DFT results

BiZnP (I2₁2₁2₁, No. 24) by r2SCAN -> formation energy 0.02 eV per atom
InAl2NP2 (Imm2) by PBEsol -> bulk modulus 100 GPa
AlPdTe₄ (C2/m, No. 12) by PBEsol -> volume 25.0 Å³ per atom
ordered Hg₀.₄Zn₀.₆Se₀.₈Te₀.₂ (R3m, No. 160) by Stillinger-Weber (force field) -> lowest optical phonon at the zone centre (negative if imaginary) 31.02 cm⁻¹
InBaSb (P3m1, No. 156) by PBEsol -> lowest optical phonon at the zone centre (negative if imaginary) 91.09 cm⁻¹
Al₃Ti₆CN₂ (C2/m, No. 12), cell parameters taken from Hf₆Al₃CN₂ by r2SCAN -> density of states within about 0.4 eV of the Fermi level 0.649 states/eV per atom
ZnPtZr₄ (Cmmm, No. 65) by HSE06 -> elastic Debye temperature 286.9 K
AgSc₂F₈ (C2/m, No. 12) by PBEsol -> volume 12.6 Å³ per atom
NdIr2 (Fd-3m) by r2SCAN -> volume 18.4 Å³ per atom; vs measured: volume = 18.33 Å³/atom (diffraction)
MgAuGaSe3 (Cm) by HSE06 -> theoretical band gap 0.64 eV
ordered In₀.₂₅Ga₀.₅Al₀.₂₅Sb₀.₇₅As₀.₂₅ (Amm2, No. 38) by SCAN (remark: doubtful: it includes the strain energy of another functional's geometry) -> energy of mixing from InGa2AlSb4 and InGa2AlAs4 in the Amm2 structure 14.25 meV/atom
CoIrV (P6₃/mmc, No. 194), -1.5% (0001) biaxial strain by PBEsol -> lowest optical phonon at the zone centre (negative if imaginary) 132.4 cm⁻¹
BeMgGe₂P₄ (I4̄, No. 82), -2.4% (001) biaxial strain by HSE06 -> theoretical band gap 1.79 eV
VCs₂I₃F (Immm, No. 71) by r2SCAN -> volume 37.2 Å³ per atom
Ti₂CO (R3m, No. 160) by PET-OMAD-S (machine-learned potential) -> shear modulus (Hill average) 144.5 GPa, Young's modulus (Hill average) 358.3 GPa, elastic constant C11 437.4 GPa, elastic constant C12 116.6 GPa, elastic constant C13 112.0 GPa, elastic constant C33 513.8 GPa
SnBi₂CaO₆ (R3, No. 146) by MACE-MPA-0 (machine-learned potential) -> formation energy -1.88 eV per atom
K₃ClBr₂ (P3̄m1, No. 164) by r2SCAN -> formation energy -2.13 eV per atom
InGaY4Sb6 (Cm) by PBEsol -> formation energy -0.50 eV per atom
PbRh₂Y₂Si (Imma, No. 74) by PET-OMat-S (machine-learned potential) -> shear modulus (Hill average) 43.78 GPa, Young's modulus (Hill average) 111.3 GPa, highest zone-centre vibration of the computed cell 307.5 cm⁻¹, energy of mixing from YRhSi and YRhPb in the P4/nmm structure 58.31 meV/atom, Poisson's ratio (Hill average) 0.271, longitudinal speed of sound in a polycrystal 4.170 km/s
Al₂GaNiAu₂Ti₃ (Amm2, No. 38) by HSE12s -> theoretical band gap 0.00 eV
Rb4ZnSb2 (R-3m) by r2SCAN -> density 3.230 g/cm³, mean distance to the nearest neighbour 3.204 Å, lattice constant a 6.255 Å, lattice constant c 29.62 Å, mean distance from the Rb site to its first shell of neighbours 4.115 Å
AgZrCd (P6₃/mmc, No. 194) by PBEsol -> formation energy -0.17 eV per atom
Ta₃ZrGe₂ (Fmm2, No. 42) by SOGGA -> density of states within about 0.2 eV of the Fermi level 0.557 states/eV per atom
Ag₂SrS₂ (P3̄m1, No. 164) by TASK -> electron effective mass 0.25 electron masses